Calculated properties

Calculations on PbS<sub>4</sub>Tl<sub>2</sub>Zr [C2/c, monoclinic] with r²SCAN + spin-orbit coupling (remark: The undoped crystal's own electrons and holes change the coefficient by 10 μV/K or more up to 10¹⁸ per cm³ at 900 K, and the second set's often at heavier doping and lower temperature too. Those values hang on the gap, and on giving electrons and holes the same relaxation time. r2SCAN usually makes a gap too narrow. HSE06 gives these bands a gap of 1.19 eV) yield a Seebeck coefficient along the maximum-conductivity direction at zero doping and T = 600 K of 72 uV/K, a Seebeck coefficient along the maximum-conductivity direction at zero doping and T = 900 K of 61 uV/K, an intrinsic thermopower along the second most conductive direction at 600 K of -131 uV/K, an intrinsic thermopower along the second most conductive direction at 900 K of -86 uV/K, an intrinsic Seebeck coefficient along the least conductive principal axis at 600 K of -53 uV/K and an intrinsic Seebeck coefficient along the least conductive principal axis at 900 K of -36 uV/K.
With r²SCAN+rVV10, we obtain for K<sub>2</sub>S<sub>6</sub>Sc<sub>2</sub>Sn [C2/m, monoclinic] (evaluated at temperature T = 600 K) a phonon frequency below which 50% of the heat is carried for a grain size of 100 nm of 59 cm-1 and a phonon frequency below which 90% of the heat is carried for a grain size of 100 nm of 246 cm-1.
Measurements on BLa6N3O6 (Cmcm) find a volume of 15.84 Å³/atom (diffraction). With r2SCAN, we obtain for BLa<sub>6</sub>N<sub>3</sub>O<sub>6</sub> [Cmcm, orthorhombic] an average volume per atom of 15.7 Å3/atom.
Measurements on BaAl2O4 (P63) find a refractive index of 1.683 (at 589 nm). With r2SCAN, we obtain for BaAl2O4 [Ama2] a refractive index n<sub>a</sub> (E ∥ a) of 1.698, a n (E ∥ b) of 1.699 and a refractive index n<sub>c</sub> (E ∥ c) of 1.684.
Calculations on Na<sub>2</sub>S<sub>5</sub>Si<sub>2</sub> [Cmcm, orthorhombic] with r2SCAN yield a static dielectric constant ε<sub>0</sub> of 9.1.
Calculations on Ba<sub>2</sub>BiOSbSr<sub>2</sub> [I4mm, tetragonal] with r²SCAN and r²SCAN+rVV10 (remark: signs depend on the cell's orientation) yield an electro-optic coefficient r<sub>13</sub> of 3.55 pm/V, an electro-optic coefficient r<sub>33</sub> of -1.63 pm/V and an electro-optic coefficient r<sub>51</sub> of 0.47 pm/V.
Calculations on FeO<sub>6</sub>Y<sub>3</sub> [Cmc2<sub>1</sub>, orthorhombic] (evaluated at temperature T = 300 K) with r²SCAN+U yield a grain-interior phonon thermal conductivity parallel to a at 100 nm grain size of 3.3 W/m·K, a lattice thermal conductivity along the b axis within a single 100 nm grain of 2.8 W/m·K and a grain-interior phonon thermal conductivity parallel to c at 100 nm grain size of 4.6 W/m·K.
With r²SCAN + spin-orbit coupling, we obtain for electrons as charge carriers in Ca<sub>3</sub>Ga<sub>2</sub>O<sub>6</sub> [I4/mmm, tetragonal] a peak relaxation-time-normalized power factor at room temperature of 3.2 ×10¹⁰ W/(m K² s), a peak relaxation-time-normalized power factor at 600 K of 9.1 ×10¹⁰ W/(m K² s) and a peak relaxation-time-normalized power factor at 900 K of 15 ×10¹⁰ W/(m K² s).